Computed values

- WMoS4 [R3m], +3% strain applied along the [1-100] axis: PBE+D3(BJ) hole mass (harmonic mean over directions) 0.605 m_e, energy relative to the unstrained cell 10.15 meV/atom, uniaxial stress, positive in tension 6.294 GPa
- Ta2WMoP4 [Pmm2]: WC (remark: doubtful: it includes the strain energy of another functional's geometry) formation energy -0.79 eV per atom
- zinc-blende HgSe [F-43m], biaxially strained by +1.2% in the (111) plane: Stillinger-Weber (force field) volume 28.5 Å³ per atom [observed: unstrained HgSe (F-43m): volume = 28.15 Å³/atom (diffraction)]
- ZrN [P63/mmc], -0.5% strain applied along the [0001] axis: LDA+SOC density of states within about 0.2 eV of the Fermi level 0.364 states/eV per atom, mean Fermi velocity 4.631 10⁵ m/s
- SnGeS4 [I-4]: GGA-PBE (remark: doubtful) hole mass (harmonic mean over directions) 0.603 m_e
- BiSbS3, 2D form, in-plane strain: -1.6%, biaxial: r²SCAN (remark: doubtful) ionization potential 6.30 eV
- SrZnSn2O6 [R3]: GGA-PBE (remark: doubtful) hole mass (harmonic mean over directions) 3.435 m_e
- Li3Pb [Fm-3m]: GGA-PBEsol calculated band gap 0.00 eV
- KScO2 [R-3m]: LDA lowest optical phonon at the zone centre (negative if imaginary) 135.2 cm⁻¹
- ScGa2AlO6 [R3]: SevenNet-l3i5 (machine-learned potential) lowest optical phonon at the zone centre (negative if imaginary) 170.0 cm⁻¹
- 3R-WS2 [R3m], -2.25% biaxial strain in the (0001) plane, other dimensions held: PBEsol+D3(BJ) mean electron effective mass 0.40 electron masses
- K2SeBr6 [Fm-3m], external pressure of 2 GPa: SCAN mean electron effective mass 0.25 electron masses
- La3Sc3Zn2C2 [P-4m2]: PET-MAD-S 1.6 (machine-learned potential) (remark: without LO-TO splitting) highest zone-center phonon frequency 519 cm⁻¹
- ScNbNi2 [Pm]: GGA-PBEsol formation energy -0.30 eV per atom
- WSTe, 2D form: GGA-PBEsol (remark: doubtful) mean distance to the nearest neighbour 2.512 Å, height between the outermost atoms 3.384 Å, lattice constant a 3.313 Å, mean distance from the W site to its 3 nearest neighbours 2.419 Å
- ZrHfCN [Cm]: revPBE density of states within about 0.2 eV of the Fermi level 0.242 states/eV per atom
- PbGeCTe [P3m1]: RPBE density of states within about 0.2 eV of the Fermi level 0.233 states/eV per atom, mean Fermi velocity 12.71 10⁵ m/s
- GeBiSbTe4 [R3m], +1.2% strain applied along the [1-100] axis: rev-vdW-DF2 lattice constant c 41.14 Å, density 6.780 g/cm³, mean distance to the nearest neighbour 3.025 Å, shortest distance from Bi to its first shell of neighbours 3.092 Å, longest distance from Bi to its first shell of neighbours 3.224 Å, mean transverse strain -0.382 %
- HfMoN [Pmn21], constrained to the HfTiN lattice: GGA-PBEsol density of states at the Fermi level 0.541 states/eV per atom
- K2GeF6 [P-3m1], -0.5% strain applied along the [0001] axis: GGA-PBEsol lattice constant a 5.634 Å, lattice constant c 4.620 Å, density 3.463 g/cm³, mean distance to the nearest neighbour 2.045 Å, shortest distance from F to its first shell of neighbours 1.820 Å, longest distance from F to its first shell of neighbours 1.820 Å [observed: unstrained K2GeF6 (P-3m1): a = 5.62, c = 4.65 Å (X-ray diffraction), density = 3.32 g/cm³]
- L12 ScIn3: GGA-PBEsol Poisson's ratio (Hill average) 0.319, longitudinal speed of sound in a polycrystal 3.721 km/s, transverse speed of sound in a polycrystal 1.917 km/s, elastic Debye temperature 227.7 K
- NiAuMg2 [P4/mmm]: revPBE calculated band gap 0.00 eV
- HfTi3Si8 [C222], +2% biaxial strain in the (001) plane, other dimensions held: LDA mean distance to the nearest neighbour 2.558 Å, shortest distance from Si to its first shell of neighbours 2.529 Å, longest distance from Si to its first shell of neighbours 3.320 Å
- V6Pd7Zn8Al8 [Fm-3m]: GGA-PBE lattice constant a 12.12 Å
- Na3PO4 [I-42m], constrained to the Na3VO4 lattice: GGA-PBE mean electron effective mass 0.50 electron masses
- Y2RuAlO6 [Fm-3m]: GGA-PBE density 5.994 g/cm³, mean distance to the nearest neighbour 2.028 Å, lattice constant a 7.636 Å, mean distance from the Ru site to its 6 nearest neighbours 1.975 Å
- NiCu2Al [Cmmm], +3% biaxial strain in the (010) plane: EAM (force field) (remark: doubtful: it relaxed to a cell whose proportions differ from the given one's by over 8%) energy relative to the unstrained cell 2.879 meV/atom, mean in-plane stress, positive in tension 1.043 GPa
- CsMnCl3 [R-3m]: GGA-PBE (remark: not the ground state) net magnetic moment 1.00 μB per atom
- Fe2Ni [P-3m1]: GGA-PBEsol volume 11.0 Å³ per atom
- Hf2SSeTe2 [P3m1], P3m1 configuration, 20% heteroatomic pairs: PBE+D3(BJ) lattice constant a 3.769 Å, lattice constant c 12.61 Å, density 7.743 g/cm³, mean distance to the nearest neighbour 2.689 Å
- MnAu [Pm-3m]: GGA-PBEsol (remark: not the ground state) volume 15.7 Å³ per atom
- Li3Cd [Fm-3m]: GGA-PBEsol lowest optical phonon at the zone centre (negative if imaginary) 180.7 cm⁻¹